Computed values

At the OFR2 level, a neutral Al-site vacancy in hexagonal AlSc3N2 [#194] (calculated in a cell of 48 atoms) shows a near-Fermi-level density of states (DOS, window half-width ≈ 0.4 eV) of 0.363 states/eV per atom. According to B3PW91, an As-for-Cu substitution in stannite-type SnZnCu2S4 (sublattice concentration 1/10) has a computed largest gap near EF of 1.268 eV and a computed electronic gap between occupied and empty levels of 1.268 eV. At the SCAN+rVV10 level, BiSbAs2 [R3m] shows a near-Fermi-level density of states (DOS, window half-width ≈ 0.4 eV) of 0.180 states/eV per atom. According to PBEsol, a Cu-for-Ni substitution (site 1 of 2) in tetragonal Al4Ni3Rh [#123] (sublattice concentration 1/12) has a near-Fermi-level density of states (DOS, window half-width ≈ 0.4 eV) of 0.450 states/eV per atom. At the r2SCANh level, a Co-for-Cu substitution in monoclinic HfCu2Sr2Se5 [#12] (25% Co-doped) shows a computed largest gap near EF of 0.643 eV, a computed electronic gap between occupied and empty levels of 0.643 eV, a total spin magnetic moment of the cell of 2 μB and a maximum site-projected spin moment of 1.969 μB. According to rVV10, Se substituting for I (3-fold site) in SrIn2I4 [C2/m] (1 in 20) (remark: doubtful: the moment doesn't fit the electron count, so bands are partly filled on this k-mesh) has a total spin magnetic moment of the cell of 0.750 μB and a maximum site-projected spin moment of 0.183 μB. According to PBEsol, a neutral Sn-site vacancy in rhombohedral SnPd4Sc2Mg [#166] (relative to the pure elements, supercell of 32 atoms) has an E_form of 3.0 eV. According to LDA, the (110) surface of tetragonal AlPt2Mn [#123] (film thickness 8.0 Å) (remark: not the ground state; doubtful) has a near-Fermi-level density of states (DOS, window half-width ≈ 0.2 eV) of 0.544 states/eV per atom. At the PET-MAD-S 1.6 (machine-learned potential) level, orthorhombic Cs2GeF2Br2Cl2 [#69] shows an atomic volume of 30 Å^3/atom. At the HSE06 level, KAg3CdC6N6 [P312] shows a computed largest gap near EF of 3.448 eV and a computed electronic gap between occupied and empty levels of 3.448 eV. According to LDA, neutral Mg on the Ni site in rhombohedral Ni3Mg2B [#166] (calculated in a cell of 24 atoms) has a near-Fermi-level density of states (DOS, window half-width ≈ 0.4 eV) of 0.442 states/eV per atom. At the HSE06 level, the (010) surface of monoclinic Cd2SrK2O4 [#12] (film thickness 7.4 Å) shows a surface energy γ of 0.6 J m-2. At the rev-vdW-DF2 level, Se [C2221] shows a directionally averaged hole effective mass (harmonic mean) of 0.770 m_e. In experiments on Se (trigonal, P3121), the hole mass is 1.4 m_e (density-of-states). According to PBEsol, the (100) surface of tetragonal AgTbTe2 [#113] (film thickness 6.9 Å) (remark: not the ground state) has a total magnetic moment per atom of 1.5 μ_B/atom. At the PBEsol+D3(BJ) level, K5AuO2Te [P4/mmm] shows a conduction-band effective mass of 0.91 m_e. According to HSE06, a neutral Se-site vacancy (7-fold site) in monoclinic Sn2SrCs2Se4 [#12] (relative to the pure elements, supercell of 27 atoms) has an E_form of 2.7 eV. According to rVV10, a neutral Se-site vacancy (site 4 of 5) in trigonal PtSeTe [#156] (calculated in a cell of 45 atoms) has a near-Fermi-level density of states (DOS, window half-width ≈ 0.4 eV) of 0.404 states/eV per atom. According to DSH, Hg substituting for In (site 1 of 2) in monoclinic InVO4 [C2/m] (1 in 4) has a computed largest gap near EF of 3.421 eV, a total spin magnetic moment of the cell of 1 μB and a maximum site-projected spin moment of 0.455 μB. At the LDA level, the (10-10) surface of trigonal Pb2Ti6O [#164] (film thickness 10.3 Å) shows a near-Fermi-level density of states (DOS, window half-width ≈ 0.2 eV) of 1.196 states/eV per atom. At the OFR2 level, PtPdTe3S [P3m1] (remark: doubtful: the average over energy may be far from the value at the Fermi level itself, and can even change the other way) shows a near-Fermi-level density of states (DOS, window half-width ≈ 0.2 eV) of 0.478 states/eV per atom. At the HSE06 level, the (100) surface of monoclinic AgRbO2 [#15] (film thickness 9.8 Å) shows an ionization potential (IP) of 6.3 eV. According to HISS, the (100) surface of Ag4Zn3 [I4/mmm] (6.1 Å film) has a computed VBM–CBM gap of 0.0 eV. According to HSE06, Si substituting for Mg in wolframite-type MgMoO4 [P2/c] (1 in 4) has a computed electronic gap between occupied and empty levels of 1.538 eV and a total spin magnetic moment of the cell of 2 μB. At the PBEsol level, YInO3 [Pnma] (remark: without LO-TO splitting) shows an ω_max(Γ) of 613 1/cm. Experimentally, YInO3 (P63cm) has a highest zone-centre phonon of 611 cm⁻¹ (powder, 295 K, Raman). At the DD-RSH-CAM level, neutral Bi on the Au site (site 2 of 2) in monoclinic BiAuO2 [#12] (calculated in a cell of 32 atoms) (remark: doubtful) shows a computed largest gap near EF of 0.773 eV. At the r²SCAN level, the (100) surface of orthorhombic Al2InAs3 [#31] (film thickness 4.1 Å) shows a surface energy γ of 0.6 J m-2. At the r2SCAN+D3(BJ) level, a Bi-for-Te substitution (site 2 of 2) in rhombohedral TaTe2H [#160] (sublattice concentration 1/32) shows an energy of substitution of 1.8 eV. According to PBEsol, an Ir-for-Ti substitution in hexagonal TiB2 (sublattice concentration 1/8) has a near-Fermi-level density of states (DOS, window half-width ≈ 0.4 eV) of 0.237 states/eV per atom. At the r²SCAN level, cubic SrCsF3 [#221] shows a unit cell dimension a of 4.764 Å. As measured, SrCsF3 (Pm-3m) has a = 4.75 Å. At the LDA level, the (110) surface of cubic GaCoRhFe [#216] (film thickness 8.2 Å) (remark: doubtful: it includes the strain energy of another functional's geometry) shows a surface energy γ of 2.4 J m-2. At the PBEsol+D3(BJ) level, the (101) surface of tetragonal ZnBa2 [#140] (film thickness 13.7 Å) (remark: doubtful: it includes the strain energy of another functional's geometry) shows a surface energy γ of 0.6 J m-2. According to PBEsol, the (110) surface of tetragonal Nb4Ta3 [#139] (film thickness 7.0 Å) has a surface energy γ of 2.4 J m-2.